Calculated properties

CuAl (Cmme) | PBEsol | average volume per atom: 13 Å3/atom [experimental value: CuAl (C2/m): volume 14.03 Å³/atom (diffraction)]
PbSnSSe (P2/m), -0.5% uniaxial strain along [100] | PBEsol | energy difference ΔE with respect to the unstrained lattice: 0.122 meV atom⁻¹ | uniaxial tensile stress (negative in compression): -0.299 GPa
PdAl (R3̄m) | EAM (force field) | average volume per atom: 16 Å3/atom
HfTi₂V₆Mn₃ (Immm), -2.4% biaxial strain in the (001) plane | r²SCAN (remark: without LO-TO splitting) | highest Γ-point phonon frequency: 316 1/cm
B₄N₂PAs (R3m), +1.6% uniaxial strain along [11-20] | SevenNet-l3i5 (machine-learned potential) | average volume per atom: 9 Å3/atom
Mg₂RhAl₃ (R3̄m) | SevenNet-l3i5 (machine-learned potential) | heat of formation: -0.5 eV atom⁻¹
Ag₂B₂Se₃S (P1) | r²SCAN | average distance between Se and its 2 nearest neighbours: 2.072 Å
Mg₂Cd₂HgTe₅ (Imm2), -1.6% biaxial strain in the (100) plane | r²SCAN | average volume per atom: 34 Å3/atom
Si3CGe2 (I-4m2) | PBEsol | N(E) within ~0.2 eV of EF: 0.086 states/eV per atom
TiReSSe₃ (P3m1) | LDA | heat of formation: -0.7 eV atom⁻¹
Ra₄As₃PH₄ (R3m) | r2SCAN+D3(BJ) (remark: doubtful: it includes the strain energy of another functional's geometry) | energy of mixing ΔE_mix (reference states: RaAsH and RaPH, both in space group R3m): 1.739 meV atom⁻¹
ScInCdAl (Pmmm) | r²SCAN | average volume per atom: 20 Å3/atom
LiHg₂AlSe₄ (I4̄), +3% biaxial strain in the (110) plane | LC-ωPBE+SOC | theoretical energy gap: 5.9 eV
HfZrSbP (R3m) | PET-OMat-S (machine-learned potential) | elastic modulus C44: 95.84 GPa | Poisson's ratio (Hill): 0.265 | polycrystalline longitudinal sound velocity: 4.843 km s⁻¹ | transverse acoustic velocity vT in polycrystalline form: 2.737 km s⁻¹ | θD from the mean sound velocity: 328.0 K
L21 TiCu₂Al, -0.8% biaxial strain in the (001) plane | HSE06 | theoretical energy gap: 0.0 eV
L12 TiCo₃, -3.6% biaxial strain in the (111) plane, other dimensions held | PBEsol+DMFT | largest persistent d-electron local moment in the paramagnet: 0.279 μB | maximum instantaneous local moment of a d shell: 1.450 μB | quasiparticle mass enhancement: 1.542
LiSrZnF₆ (P312), +1.5% biaxial strain in the (0001) plane | WC | wavenumber of the lowest-lying optical phonon at the Brillouin zone centre (negative if imaginary): 67.96 1/cm
FeCoSn₄ (I422) | vdW-DF-C09 | N(E) within ~0.4 eV of EF: 0.784 states/eV per atom | spin polarisation near the Fermi level: -35.89 % | max. atomic spin moment ms: 1.888 μB
LaLiSTe (R3̄m) | HSE06 | wavenumber of the lowest-lying optical phonon at the Brillouin zone centre (negative if imaginary): 53.18 1/cm
HfZrAl₄ (F4̄3m) | LDA | heat of formation: -0.5 eV atom⁻¹
Ba₂CaCl₆ (P6̄2m) | PET-OMat-S (machine-learned potential) | elastic modulus C44: 17.57 GPa | Poisson's ratio (Hill): 0.328 | polycrystalline longitudinal sound velocity: 3.924 km s⁻¹ | transverse acoustic velocity vT in polycrystalline form: 1.986 km s⁻¹ | θD from the mean sound velocity: 219.5 K
In₂PbCl₆ (R3), on the lattice of In2PbBr6 | r²SCAN | theoretical energy gap: 3.2 eV
Rb2CAs2 (C2/m) | PBEsol | average volume per atom: 34 Å3/atom
strontium hafnium oxide (R3̄), +2% biaxial strain in the (0001) plane | AM05 | theoretical lowest direct bandgap: 4.466 eV [experimental value: SrHfO3 (Pnma): band gap 6.1 eV (film, spectroscopic ellipsometry)]
AlHfTaO₆ (P4₂nm) | MACE-MPA-0+D3(BJ) (machine-learned potential) | elastic modulus C44: 115.6 GPa | Poisson's ratio (Hill): 0.280 | polycrystalline longitudinal sound velocity: 6.647 km s⁻¹ | transverse acoustic velocity vT in polycrystalline form: 3.675 km s⁻¹ | θD from the mean sound velocity: 546.4 K
InB₄PSb₃As (P1) | r²SCAN | static k value: 14
VFe4Pd (F-43m), on the lattice of NbFe4Pd | PBEsol (remark: doubtful) | wavenumber of the lowest-lying optical phonon at the Brillouin zone centre (negative if imaginary): 138.2 1/cm
Ca2IrCuN2 (Pmmm) | LDA | N(E) within ~0.2 eV of EF: 0.325 states/eV per atom
MgCd₃S₄ (P4̄3m), -2.4% biaxial strain in the (001) plane | HSE06 | average volume per atom: 24 Å3/atom
BaAu2Zn2 (I4/mmm) | HSE06 (remark: without LO-TO splitting) | highest Γ-point phonon frequency: 139 1/cm
CuP (Cmcm), on the lattice of RuP | PBEsol (remark: doubtful) | electron-phonon coupling constant λ: 1.199
Ba₃LaO₄ (I4/mmm) | r²SCAN | N(E) within ~0.2 eV of EF: 0.234 states/eV per atom